RuIrNi4Al2C (space group P4/mmm), uniaxial strain ε = +2.4% along [110]; PBEsol+DMFT; largest lasting magnetic moment of any d shell in the paramagnetic regime: 0.135 Bohr magnetons; maximum instantaneous local moment of a d shell: 1.489 Bohr magnetons; QP mass enhancement: 1.318
C5H5Br2N (space group Pca21), at 3 GPa; PET-MAD-S 1.6+D3(BJ) (machine-learned potential) (remark: doubtful: it relaxed to a cell whose proportions differ from the given one's by over 8%); volume: 11 Å^3/atom; vs experimental value: C5H5Br2N (Pca21) at ambient pressure: volume = 13.59 Å³/atom (293 K, diffraction)
C10H4Br2N4S4 (space group P21/c); TASK; electron band mass: 1.93 m_e
lutetium aluminum oxide (Lu6Al2O) (space group Fm-3m); MACE-MPA-0 (machine-learned potential); volume: 23 Å^3/atom
magnesium tin mercury selenide (MgSn2HgSe4) (space group P2/m); DFT-PBEsol; electronic DOS in a window of about ±0.2 eV centered on the Fermi energy: 0.227 states/eV per atom
barium molybdenum oxide (Ba3MoO6) (space group C2/m); DFT-HSE06; theoretical Eg: 3.3 eV
Hf3Ta3GeSi2 (space group P-62m); DFT-HSE06; E_f: -0.6 eV atom⁻¹
CrOCl, sheet, -0.5% uniaxial strain in its plane, at right angles to a shortest lattice vector; LAK; electron affinity χ: 4.8 eV
TiMo3W2PtIr (space group Pm); PET-OMat-S (machine-learned potential); E_f: -0.2 eV atom⁻¹
C14H10N2 (space group P21/c); DD-RSH-CAM; theoretical Eg: 4.6 eV
InGaZnO4 (space group R3m), +3% biaxial strain in the (11-20) plane, other dimensions held; GAM; electron band mass: 0.16 m_e; vs experimental value: unstrained InGaZnO4 (R-3m): electron mass = 0.2 m_e (Seebeck coefficient against carrier density)
zirconium hafnium nitride (ZrHf2N) (space group P4/nmm); HSE12s; volume: 17 Å^3/atom
As2S3 (arsenic trisulfide) (space group P-1), (001) in-plane biaxial strain of +2%; r2SCAN+D3(BJ); orientationally averaged effective hole mass (harmonic average): 1.315 m_e; strain energy per atom: 3.092 meV atom⁻¹; avg. in-plane stress (+ = tension): 1.060 GPa
magnesium niobium carbide (MgNb2C) (space group R3m); DFT-r2SCAN; electronic DOS in a window of about ±0.2 eV centered on the Fermi energy: 0.468 states/eV per atom; avg. Fermi velocity vF: 2.723 10⁵ m/s; G_VRH: 72.55 GPa; Young's modulus (Voigt–Reuss–Hill average): 183.6 GPa; C11: 252.4 GPa; C12: 117.2 GPa
X2-yttrium orthosilicate (space group C2/c), (001) in-plane biaxial strain of -2%; DFT-r2SCAN (remark: doubtful); orientationally averaged effective hole mass (harmonic average): 2.154 m_e
tungsten molybdenum sulfide (W3MoS8) (space group Imm2); GFN1-xTB (tight binding) (remark: doubtful: it relaxed to a cell whose proportions differ from the given one's by over 8%); electron band mass: 0.82 m_e
Ba2BiTaO6 (space group R-3); vdW-DF-cx; volume: 16 Å^3/atom
intermetallic CoNiCu5 (space group Cm); PET-OMat-S (machine-learned potential); lowest ω_opt(Γ) (< 0 if imaginary): 112.8 cm-1
intermetallic Au2Cu3 (space group I4/mmm); BEEF-vdW; volume: 15 Å^3/atom
cadmium scandium tin oxide (CdSc2SnO6) (space group R3); DFT-HSE06; electron band mass: 0.40 m_e
In7AlP8 (space group Amm2); DFT-r2SCAN; volume: 25 Å^3/atom
CaBiSe2Br (space group C2/m), (001) in-plane biaxial strain of +1.5%; DFT-r2SCAN; distance from selenium to the furthest atom in its first coordination sphere: 3.202 Å; ε⊥ (normal to the (001) plane): -0.826 %
intermetallic Ti3Al4 (space group I4/mmm); DFT-r2SCAN; density: 3.699 g/cm3; mean distance to the closest neighbouring atom: 2.764 Å; lattice constant a: 2.970 Å; unit-cell parameter c: 25.61 Å; average distance from the Al site to its first coordination shell: 2.881 Å
intermetallic TiRh2Al (space group Fm-3m); TM; theoretical Eg: 0.0 eV